{"compound": "CuPt-ordered GaInSb2", "space_group": "R3m", "method": "GGA-PBEsol", "cell volume per atom [Å³ per atom]": 31.4}
{"compound": "Rb4HCl3", "space_group": "P4/mmm, No. 123", "method": "PBEsol+D3", "electron band mass [mₑ]": 0.50}
{"compound": "Ni3In2Sb2", "space_group": "C2/m, No. 12", "system": "biaxially strained by -1.5% in the (001) plane", "method": "r²SCAN", "lattice parameter along the a axis [Å]": 12.18, "b-axis lattice constant [Å]": 4.042, "cell length c [Å]": 5.156, "ρ_calc [g/cm3]": 8.681, "mean distance to the closest neighbouring atom [Å]": 2.535, "minimum first-shell coordination distance d_min of Ni [Å]": 2.468}
{"compound": "In3P2Sb", "space_group": "I-4m2, No. 119", "system": "pressure: 4.5 GPa", "method": "SevenNet-l3i5 (machine-learned potential)", "cell volume per atom [Å³ per atom]": 27.4}
{"compound": "Mn6Cd2CN", "space_group": "P4/mmm, No. 123", "method": "PET-OMat-S (machine-learned potential)", "cell volume per atom [Å³ per atom]": 12.8}
{"compound": "GeSi2O6", "space_group": "C2, No. 5", "system": "uniaxial strain ε = -1.2% along [100]", "method": "GGA-PBE", "theoretical Eg (direct) [eV]": 4.775}
{"compound": "TiCrC2", "space_group": "R-3m", "method": "MACE-MPA-0 (machine-learned potential)", "softest optical mode frequency at q = 0 (negative if unstable) [cm-1]": 151.2}
{"compound": "LaAlSi", "space_group": "I41md, No. 109", "system": "biaxially strained by +1.2% in the (001) plane", "method": "LDA", "E_strained − E_unstrained [meV atom⁻¹]": 2.774, "average in-plane stress (σxx + σyy)/2 (tensile > 0) [GPa]": 1.703}
{"compound": "ordered Sc0.5Al0.5N", "space_group": "P3m1, No. 156", "method": "SevenNet-0 (machine-learned potential)", "cell volume per atom [Å³ per atom]": 12.5}
{"compound": "ordered Zr0.5Ti0.5O2", "space_group": "P-421m, No. 113", "experiment": "Zr0.5Ti0.5O2 (alloy, Pbcn): band gap = 3.65 eV (diffuse reflectance at room temperature)", "method": "GLLB-SC", "theoretical Eg [eV]": 4.38}
{"compound": "inverse spinel MgGa2O4", "space_group": "Imma", "method": "GGA-PBEsol", "remark": "doubtful: the differences between the cells may be largely numerical noise or rounding", "electron band mass [mₑ]": 0.26}
{"compound": "KLaTi2O6", "space_group": "Amm2, No. 38", "method": "PW91", "cell volume per atom [Å³ per atom]": 12.2}
{"compound": "Hf3S5Se", "system": "two-dimensional crystal, biaxial in-plane strain ε = +0.75%", "method": "RPBE", "EA [eV]": 4.91}
{"compound": "ordered Sr0.5Ca0.5TiO3", "space_group": "Cmcm, No. 63", "method": "GGA-PBE", "remark": "doubtful", "mh* (harmonic average over directions) [mₑ]": 1.657}
{"compound": "Mn2NiCd", "space_group": "P4/mmm, No. 123", "method": "PET-OMat-S (machine-learned potential)", "formation energy per atom [eV atom⁻¹]": 0.12}
{"compound": "HfWZr2S8", "space_group": "C2/m, No. 12", "method": "GFN1-xTB (tight binding)", "elastic-constant Debye temperature TD [K]": 187.0}